Simulation summary

When rhombohedral Li1 Na1 Nb1 O6 Ta1 (R3, #146) is calculated with HSE06@PBE, the calculated band gap is 5.10 eV.
When a neutral aluminum antisite on the gallium site (Al_Ga) (next to 1 Al and 3 Se) in a sheet of Al5 Ga3 Se4 Te4 (32-atom cell) is calculated with PBE (remark: doubtful), the ionization potential is 4.64 eV.
We ran PBE on orthorhombic Cd1 Fe3 O4 (Fmmm, #69) (remark: not the ground state) and found that its magnetic moment is 1.16 μB/atom.
When V2Co2SnSi (P-4m2) is calculated with PBE (remark: doubtful), the static dielectric constant is 48.8.
When orthorhombic Pb2ZrTiO6 (lead zirconate titanate 50/50) (Amm2, #38) is calculated with PBEsol, the calculated smallest direct gap is 2.218 eV.
When the (11-20) surface of rhombohedral ScAlO3 (scandium orthoaluminate) (R3c, #161) (7.7 Å film) is calculated with PBE, the calculated band gap is 3.68 eV.
We ran r2SCAN on perovskite calcium titanium oxide(001) (Pnma, #62) (5.3 Å film) and found that its electron affinity is 2.84 eV.
When an arsenic substitutional on silicon (As_Si) (site 5 of 9) in trigonal Ge1 Si3 (P3m1, #156) (1 in 27) is calculated with HSE06 (remark: doubtful), the net spin moment of the cell is 1 μB.
We ran MACE-MPA-0 (machine-learned potential) on a freestanding sheet of Bi1 I6 Sb1 and found that its formation energy is -0.61 eV/atom.
We ran SCAN on tetragonal O4 Si1 Sn1 (P-42_1m, #113) (remark: doubtful: it includes the strain energy of another functional's geometry) and found that its formation energy is -2.32 eV/atom.
When the (110) surface of rock-salt CdS (Fm-3m) (13.3 Å film) is calculated with PBEsol, the surface energy is 0.73 J/m2.
We ran PET-MAD-S 1.6+D3(BJ) (machine-learned potential) on orthorhombic Ag1 K2 P1 (Cmcm, #63) and found that its volume is 27.1 Å³/atom. In experiments on Ag1 K2 P1 (Cmcm), the volume is 28.14 Å³/atom (diffraction).
We ran PBEsol on trigonal Al1 N3 Sc2(10-10) (P-3m1, #164) (5.4 Å film) (remark: doubtful: it includes the strain energy of another functional's geometry) and found that its surface energy is 2.63 J/m2.
We ran PBE on monoclinic As1 Au1 Cu2 S3 Se1 (Cm, #8) and found that its density is 5.683 g/cm³, its mean distance to the nearest neighbour is 2.342 Å, its lattice constant a is 7.903 Å, its lattice constant b is 7.841 Å, its lattice constant c is 5.415 Å and its β of the conventional cell is 90.52 °.
When hexagonal Bi1 Cu1(11-20) (P6_3/mmc, #194) (11.1 Å film) is calculated with PBE, the work function is 4.24 eV.
When Zr substituting for Sc in ScCd3 (P63/mmc) (1 in 6) is calculated with PBE, the lattice constant a is 6.385 Å, the lattice constant c is 4.907 Å, the mean distance from the doped site to its 12 nearest neighbours is 3.132 Å and the change in volume per atom is -0.294 %.
We ran PBEsol on a neutral vacancy on the oxygen sublattice (V_O) (site 2 of 8) in monoclinic O8 Ti3 Zr1 (Cm, #8) (36-atom cell) (remark: doubtful) and found that its net spin moment of the cell is 0.241 μB and its largest spin moment on one atom is 0.065 μB.
We ran r2SCAN+D3(BJ) on a sheet of WSeTe (Pm) (1 layer) and found that its calculated band gap is 1.32 eV.
We ran PBE on a neutral Hf-on-Ti antisite (site 2 of 2) in HfZrTi2Se8 (Pm) (24-atom cell) and found that its mean outward shift of the defect site's first shell of neighbours is 0.067 Å and its largest shift of a host atom is 0.101 Å.
We ran PBE on orthorhombic Ir1 O4 Rh1 (Cmmm, #65) and found that its bulk modulus is 250 GPa.
We ran MACE-MPA-0 (machine-learned potential) on Zn4SnGe3O12 (Cm) and found that its highest zone-centre vibration of the computed cell is 861.7 cm⁻¹.
We ran PET-MAD-S 1.6 (machine-learned potential) on the (001) surface of orthorhombic Cs2Te (caesium telluride) (Pnma, #62) (22.8 Å film) and found that its surface energy is 0.20 J/m2.
When a sulfur substitutional on nitrogen (S_N) in triclinic As2 In4 N1 P1 (P1, #1) (1 in 4) is calculated with LDA (remark: doubtful: the average over energy may be far from the value at the Fermi level itself, and can even change the other way), the density of states within about 0.4 eV of the Fermi level is 0.095 states/eV per atom.
We ran PBE on tetragonal Co2 Ge1 La1 Si1 (I4mm, #107) and found that its density of states within about 0.2 eV of the Fermi level is 0.842 states/eV per atom.